Simulation summary

C5Cr6 (space group C2/m) by DFT (PBEsol) → density of states within about 0.4 eV of the Fermi level 1.006 states/eV per atom
ordered NaTa0.5Nb0.5O3 (space group P4/mmm), +1.12% shear strain between [001] and [100] by PET-OMAD-S (machine-learned potential) → energy relative to the unstrained cell 0.346 meV/atom, shear stress 0.805 GPa
CrO3 (space group Ama2), -2.4% biaxial strain in the (001) plane by vdW-DF2 (remark: doubtful: the k-points may have missed a band edge, or a crossing of bands) → mean electron mass 5.55 electron masses
NiCoO2 (space group R-3m), +2.25% biaxial strain in the (0001) plane by DFT (PBEsol) → lattice constant a 2.843 Å, lattice constant c 16.48 Å, density 6.462 g/cm³, mean distance to the nearest neighbour 1.820 Å, shortest distance from Co to its first shell of neighbours 1.897 Å, longest distance from Co to its first shell of neighbours 1.897 Å
BrI2K3 (space group P-3m1) by DFT (PBE) → lattice constant a 4.948 Å, lattice constant c 12.16 Å, density 2.904 g/cm³, mean distance to the nearest neighbour 3.479 Å
PaIr3 (space group Pm-3m), +2.4% biaxial strain in the (001) plane, other dimensions held by DFT (PBEsol) → lowest optical phonon at the zone centre (negative if imaginary) 114.7 cm⁻¹
1T-GeSe2, on the lattice of SnSe2 by DFT-LDA (remark: doubtful) → density of states within about 0.2 eV of the Fermi level 0.312 states/eV per atom
InGaAlSb3 (space group Imm2), +1% uniaxial strain along [001] by DFT (PBEsol) → volume 30.8 Å³ per atom
kieserite-type H2MgO5Se by HSE06@PBE → computed smallest direct gap 5.431 eV
GaAlAsSb (space group R3m) by DFT (PBEsol) → computed band gap 0.20 eV
O2Ti (anatase) by DFT (PBE) (remark: without LO-TO splitting) → top optical phonon 601 cm⁻¹ [measured: highest zone-centre phonon = 639 cm⁻¹ (anatase, powder, Raman)]
CoNiPt2 (space group R-3m) by PET-OMat-S (machine-learned potential) → bulk modulus 203 GPa
SiC (space group P3m1) by optB88-vdW → energy of formation 0.49 eV per atom [measured: SiC (phase not stated): formation enthalpy = -15 kcal/mol, or -0.325 eV/atom (298 K)]
FeLiO4P (space group I-4) by RPBE → largest spin moment on one atom 3.381 μB [measured: FeLiO4P (olivine, orthorhombic, Pnma): ordered moment = 4.09 μB (for Fe, quoted from earlier work)]
Sb2Te3 (space group R-3m), -1% biaxial strain in the (0001) plane by PET-OMat-S+D3(BJ) (machine-learned potential) (remark: without LO-TO splitting) → top optical phonon 166 cm⁻¹ [measured: unstrained Sb2Te3 (rhombohedral, R-3m): highest zone-centre phonon = 165 cm⁻¹ (Raman spectroscopy)]
ordered GaP0.8Sb0.2 (space group I-4) by MACE-MPA-0 (machine-learned potential) → shear modulus (Hill average) 42.26 GPa, Young's modulus (Hill average) 106.6 GPa, elastic constant C11 122.5 GPa, elastic constant C12 46.46 GPa, elastic constant C13 53.44 GPa, elastic constant C33 118.8 GPa
Ca2TiMnO6 (space group P4/mmm) by PET-OMat-S (machine-learned potential) (remark: not the ground state) → shear modulus (Hill average) 99.30 GPa, Young's modulus (Hill average) 245.9 GPa, elastic constant C11 299.4 GPa, elastic constant C12 81.45 GPa, elastic constant C13 83.60 GPa, elastic constant C33 314.0 GPa
NiAuIn2 (space group P2/m) by PET-OMat-S (machine-learned potential) → volume 20.3 Å³ per atom
AuBiCuSn (space group P3m1) by DFT (PBE) → lattice constant a 4.445 Å, lattice constant c 5.372 Å, density 10.63 g/cm³, mean distance to the nearest neighbour 2.738 Å
ordered PbZr0.5Ti0.5O3 (space group P4mm) by DFT (PBE) (remark: without LO-TO splitting) → top optical phonon 794 cm⁻¹
MoO9Te2 (space group P4/mmm), at 2.5 GPa by DFT (PBE) → lattice constant a 3.810 Å, lattice constant c 11.43 Å, density 4.956 g/cm³, mean distance to the nearest neighbour 1.900 Å, shortest distance from Te to its first shell of neighbours 1.905 Å, longest distance from Te to its first shell of neighbours 1.921 Å
CrGeNb (space group P-62m) by DFT (PBE) → computed band gap 0.00 eV
PtSbY (space group F-43m) by AM05 → volume 23.1 Å³ per atom [measured: volume = 23.05 Å³/atom (diffraction)]
CuO (space group P4_2/mmc), at 6 GPa by vdW-DF-cx → computed band gap 0.00 eV